Calculated properties

Task: estimate the r²SCAN result for Ni3Sn [No. 59].
Answer: heat of formation -0.1 eV per atom
Experimentally, Ni3Sn (P63/mmc) has a formation enthalpy of -97.3 kJ/mol (298 K).

Q: What does r2SCAN+rVV10 give for Sc3ZrO [No. 123]?
A: The heat of formation is -1.2 eV per atom.

Task: estimate the r2SCAN+D4 result for HfTaSe4 [No. 12].
Answer: heat of formation -1.2 eV per atom

Q: What does r2SCANh give for scheelite-type EuMoO4?
A: The heat of formation is -2.7 eV per atom.

Task: estimate the r2SCAN+rVV10 result for AgS2 [No. 14].
Answer: heat of formation 0.1 eV per atom

Task: estimate the r2SCAN+rVV10 result for Tb32AgPo31 [No. 221].
Answer: heat of formation -1.1 eV per atom

Q: What does r²SCAN give for Cu8Os(BC2N2)(BC4N4)7(CN)N [No. 1]?
A: The heat of formation is 0.3 eV per atom.

Task: estimate the r2SCANh result for Sn7MoO16 [C2].
Answer: heat of formation -1.9 eV per atom

Task: estimate the r2SCAN+U result for Ruddlesden-Popper Sr2TiO4 [I4/mmm].
Answer: heat of formation -3.4 eV per atom
Experimentally, it has a formation enthalpy of -3.387 eV/atom (298 K, Kubaschewski's thermochemical tables).

Q: What does r²SCAN give for pyrochlore Gd2Sn2O7?
A: The heat of formation is -2.8 eV per atom.

Task: estimate the HSE result for CuGeAsTe [No. 160].
Answer: heat of formation -0.1 eV per atom

Task: estimate the r2SCAN+rVV10 result for BeZnSn2As4 [No. 82].
Answer: heat of formation -0.2 eV per atom